DFT results

strontium bismuth oxide (Sr3Bi2O) [Cmcm] | SevenNet-0 (machine-learned potential) | shear modulus (Hill average): 11.60 GPa | Young's modulus (Hill average): 30.56 GPa | Poisson's ratio (Hill average): 0.318 | longitudinal speed of sound in a polycrystal: 2.712 km/s | transverse speed of sound in a polycrystal: 1.402 km/s | elastic Debye temperature: 146.1 K
Ca3Sn intermetallic [P6_3/mmc] | optB88-vdW | calculated band gap: 0.00 eV
CdHg2S2Se [Cmc2_1], substitutional tellurium impurity at the sulfur site (Te_S), 1 in 12 | DFT-r2SCAN | lattice constant a: 12.79 Å | lattice constant b: 7.383 Å | lattice constant c: 6.973 Å | mean distance from the doped site to its 4 nearest neighbours: 2.784 Å | change in volume per atom: 1.809 %
Y3PdZn2 intermetallic [P4/mmm], (1 1 0) surface plane, 5.0 Å film | DFT-r2SCAN | surface energy: 1.17 J/m2
1T-SnSe2 [P-3m1], Si substituting for Se, 1 in 18 | DFT-HSE06 | calculated widest gap near the Fermi level: 0.389 eV | calculated gap between filled and empty levels: 0.389 eV; vs experiment: undoped SnSe2 (1T layered hexagonal (trigonal), P-3m1): band gap = 1.0 eV (optical absorption)
lithium tantalum oxide (Li3TaO4) [C2/m], (0 1 0) surface plane, 6.1 Å film | mBEEF (remark: doubtful: it includes the strain energy of another functional's geometry) | surface energy: 0.98 J/m2
Au4InSn2 intermetallic [Pbam], substitutional zinc impurity at the indium site (Zn_In), 1 in 4 | DFT-r2SCAN (remark: doubtful) | density of states within about 0.4 eV of the Fermi level: 0.287 states/eV per atom
ordered Ag2Si0.5Ge0.5S3 [Cm] | DFT-HSE06 | density: 4.537 g/cm³ | mean distance to the nearest neighbour: 2.274 Å | lattice constant a: 7.039 Å | lattice constant b: 11.84 Å | lattice constant c: 6.363 Å | β of the conventional cell: 90.62 °
Y2AuSi2 [P4/mbm], (100) surface, 10.2 Å film | DFT (LDA) | work function: 3.01 eV
ordered In0.8Ga0.2As0.4Sb0.6 [I-4m2], neutral indium antisite on the antimony site (In_Sb) (site 1 of 2), 30-atom cell, from the pure elements | SevenNet-0 (machine-learned potential) | formation energy: 0.75 eV
(1 0 0) CaInO2Cl surface [C2/m], 5.4 Å film | DFT-HSE06 | ionization energy: 7.51 eV
Zr2TiC3 [I4/mmm], V substituting for Ti, 1 in 5 | SG4 | density of states within about 0.4 eV of the Fermi level: 0.206 states/eV per atom
ZrPtSe2Te2 [P3m1], neutral zirconium antisite on the platinum site (Zr_Pt) (next to 3 Se and 3 Te), 36-atom cell, from the pure elements | DFT-HSE06 (remark: doubtful: it includes the strain energy of another functional's geometry) | formation energy: -1.27 eV
Zr6MnSn2 intermetallic [P-62m], neutral manganese antisite on the tin site (Mn_Sn), 27-atom cell, from the pure elements | DFT-HSE06 (remark: doubtful: it includes the strain energy of another functional's geometry) | formation energy: -0.85 eV
(0 0 1) Ni5GeAs2 surface [Immm], 11.2 Å film | DFT-PBEsol | surface energy: 1.25 J/m2
iridium boride (Ir2B3) [P6_3/mmc], (10-10) surface plane, 5.4 Å film | vdW-DF2 | density of states within about 0.2 eV of the Fermi level: 0.173 states/eV per atom
NbMnIrAl intermetallic [F-43m], (1 1 0) surface plane, 6.4 Å film | DFT-HSE06 | density of states within about 0.2 eV of the Fermi level: 0.077 states/eV per atom | spin polarisation near the Fermi level: 67.93 % | largest spin moment on one atom: 4.183 μB
Sc6IrTeSe [P-62c] | DFT-r2SCAN | density: 5.809 g/cm³ | mean distance to the nearest neighbour: 2.833 Å | lattice constant a: 7.621 Å | lattice constant c: 7.599 Å | mean distance from Te to its 9 nearest neighbours: 3.004 Å | mean distance from Se to its 9 nearest neighbours: 2.979 Å
HfZr3N4 [P4/mmm], (110) surface, 4.5 Å film | DFT-r2SCAN | mean distance to the nearest neighbour: 2.194 Å | distance between the film's outermost nuclei: 2.626 Å | shortest distance between two atoms: 2.109 Å
In6P3As2Sb [Pm], neutral phosphorus-site vacancy (V_P) (site 3 of 3), 24-atom cell, from the pure elements | DFT-PBEsol | formation energy: 2.37 eV
indium gallium telluride (InGaTe) [P3m1], (11-20) surface plane, 8.3 Å film | DFT-PBEsol | surface energy: 0.39 J/m2
Pd2AuZn [Fm-3m] | r2SCAN+SOC | volume: 15.2 Å³/atom
ZrTi2Te6 [P-31m], In substituting for Ti, 1 in 6 | MACE-MPA-0 (machine-learned potential) (remark: doubtful: it includes the strain energy of another functional's geometry) | substitution energy: 2.25 eV
magnesium scandium selenide (MgSc2Se4) [P-42m] | LAK | formation energy: -1.54 eV/atom